* Ag$_2$SiSe$_3$ (Imm2, no. 44): LDA formation energy -0.13 eV per atom
* tetraindium tritelluride (In$_4$Te$_3$) (R$\bar{3}$m, no. 166): r²SCAN volume 30.7 Å³ per atom [experiment: In4Te3 (Pnnm): volume = 31.62 Å³/atom (diffraction)]
* Ga$_2$SSe$_2$ (Imm2, no. 44), -1% (001) biaxial strain: r²SCAN longest distance from S to its first shell of neighbours 2.211 Å, strain normal to the (001) plane 0.878 %
* CdGa2Se4 (P-42m): r²SCAN (remark: without LO-TO splitting) highest zone-center phonon frequency 268 cm⁻¹ [experiment: CdGa2Se4 (I-4): highest zone-centre phonon = 257 cm⁻¹ (single crystal, room-temperature Raman)]
* strontium oxide (SrO) (Pm$\bar{3}$m, no. 221): RPA@r2SCAN formation energy -2.65 eV per atom [experiment: SrO (NaCl type, Fm-3m): formation enthalpy = -592 kJ/mol, or -3.068 eV/atom (298 K)]
* SrCu$_2$SiSe$_4$ (I$\bar{4}$2m, no. 121): MACE-MPA-0 (machine-learned potential) formation energy -0.72 eV per atom
* SrZnSn (P6$_3$/mmc, no. 194): PET-OMAD-S (machine-learned potential) (remark: without LO-TO splitting) highest zone-center phonon frequency 197 cm⁻¹
* TiCrRu5Ir (Amm2): r²SCAN formation energy -0.11 eV per atom
* KRhF$_6$ (R$\bar{3}$, no. 148), external pressure of 5 GPa: r²SCAN largest spin moment on one atom 1.095 μB
* ZnSbInS$_4$ (Imma, no. 74): r²SCAN density 4.511 g/cm³, mean distance to the nearest neighbour 2.461 Å, lattice constant a 7.578 Å, lattice constant b 7.718 Å, lattice constant c 10.83 Å, mean distance from the Sb site to its 6 nearest neighbours 2.727 Å
* Ba4Si2SeS7 (P1): GGA-PBEsol (remark: doubtful) hole mass (harmonic mean over directions) 0.588 m_e
* ordered AlAs$_{0.25}$Sb$_{0.75}$ (Pmm2, no. 25): LDA (remark: without LO-TO splitting) highest zone-center phonon frequency 357 cm⁻¹
* Pb$_3$CdTe$_4$ (C2/m, no. 12): LAK computed band gap 0.69 eV
* CaYAuAg (F$\bar{4}$3m, no. 216): HSE (remark: without LO-TO splitting) highest zone-center phonon frequency 198 cm⁻¹
* barium hexafluorosilicate (BaSiF$_6$) (Fm$\bar{3}$m, no. 225): GGA-PBEsol shear modulus (Hill average) 17.52 GPa, Young's modulus (Hill average) 47.10 GPa, elastic constant C11 126.6 GPa, elastic constant C12 12.35 GPa, elastic constant C44 5.63 GPa
* CaScLiS$_3$ (C2/m, no. 12): r2SCAN+rVV10 mean electron effective mass 0.49 electron masses
* Na4Sn2Se3STe2 (P1): GGA-PBEsol volume 33.6 Å³ per atom
* NbPt2 (I4/mmm): GGA-PBEsol (remark: without LO-TO splitting) highest zone-center phonon frequency 178 cm⁻¹
* NaLa$_2$TaS$_6$ (P2$_1$/c, no. 14): GGA-PBEsol (remark: doubtful) mean electronic relative permittivity 9.017, long-wavelength refractive index (mean over directions) 3.003
* CaCoGeSi$_2$ (I4mm, no. 107): mBEEF volume 16.2 Å³ per atom
* CaAgZnSi$_2$ (I$\bar{4}$m2, no. 119), +1.5% (001) biaxial strain: PET-OMat-S (machine-learned potential) lowest optical phonon at the zone centre (negative if imaginary) 74.31 cm⁻¹
* IrIn$_2$ (I4/mcm, no. 140): GGA-PBEsol resistivity at 300 K 17.6 μΩ cm
* SrGaB$_2$O$_6$ (R$\bar{3}$, no. 148), -0.5% (0001) biaxial strain: r²SCAN volume 11.3 Å³ per atom
* Mo$_2$IrNi (I4/mmm, no. 139): GGA-PBEsol elastic constant C13 234.4 GPa, elastic constant C33 451.1 GPa, elastic constant C44 172.5 GPa, Drude plasma energy (mean over directions) 5.458 eV, Drude plasma energy (in the basal plane) 6.143 eV, Drude plasma energy (along c) 3.726 eV
* Ag3AuTeSe (R3), -1.6% biaxial strain in the (0001) plane: PET-MAD-S 1.6 (machine-learned potential) lowest optical phonon at the zone centre (negative if imaginary) 47.46 cm⁻¹
* Ti3MoC2N2 (Cmmm): r2SCAN+SOC formation energy -1.23 eV per atom
* Ge$_3$S$_5$Se (R3, no. 146): vdW-DF2 mean electron effective mass 0.37 electron masses
* ordered Hf$_3$Te$_{0.5}$Se$_{1.5}$ (Amm2, no. 38), +0.5% (001) biaxial strain: HSE06+D3(BJ) density of states within about 0.2 eV of the Fermi level 0.275 states/eV per atom, energy relative to the unstrained cell 0.957 meV/atom, mean in-plane stress, positive in tension 1.446 GPa
* NaPbH (P2$_1$/m, no. 11): r²SCAN mean distance from the Pb site to its first shell of neighbours 1.932 Å
* BaPd$_2$P$_4$ (I4/mmm, no. 139): HSE formation energy -0.80 eV per atom
* In3GaP2Sb2 (C2/m): LDA (remark: doubtful: it includes the strain energy of another functional's geometry) formation energy 0.02 eV per atom
* Cs$_2$Au$_2$HfSe$_3$S (P1, no. 1): rev-vdW-DF2 mean electron effective mass 0.25 electron masses